DFT results

Formula  Space group  Case  Method  Calculated minimum direct energy gap [eV]  observed
ordered K0.5Li0.5NbO3  R32  at 3 GPa  PBEsol  2.016  -
titanium osmium telluride (TiOsTe)  F-43m  -  HSE06  1.316  -
Al2TaNbO8  Cm  +3% uniaxial strain along [100]  HSE06@PBE  4.937  -
Li2CO3 (lithium carbonate)  C2/m  -  LDA  4.564  Li2CO3 (C2/c): optical gap 7.5 eV (roughly, between 7.1 and 7.6 eV by the onset's assumed shape, at 295 K, by reflection electron energy loss spectroscopy)
GeSi2  P-3m1  -2% biaxial strain in the (0001) plane  HSE06@PBE  2.229  -
LaAlO3 (lanthanum aluminate)  Imma  -  vdW-DF  3.875  LaAlO3 (R-3c): band gap 5.6 eV (single crystal, optical measurement)
ordered CdSe0.5S0.25Te0.25  Pmm2  +3% uniaxial strain along [100]  HSE06@PBE  1.214  -
cesium rubidium zirconium chloride (CsRbZrCl6)  F-43m  -  HSE06@PBE  5.371  -
C3Si2Sn  I-4m2  -  HSE06@PBE  2.637  -
SSeSn  P-3m1  +1% biaxial strain in the (0001) plane  GW (G0W0@PBE)  1.592  -
BiSbTe3  -  ultrathin sheet, +0.5% biaxial strain in its plane  GLLB-SC  1.617  -
lead zirconium nitride (PbZrN2)  P3m1  at 6 GPa  HSEsol  1.157  -
Ge3Si2Sn  Imm2  -2% uniaxial strain along [010]  HSE06  1.127  -
ordered In0.25Ga0.25Al0.5P  R3m  -  r2SCAN  1.689  -
4H-ZnS  P63mc  -  PBE  1.970  band gap 3.85 eV (4H)
Sr2AlTaO6 (strontium aluminum tantalate)  P4/mmm  at 8 GPa  HSE06@PBE  3.476  -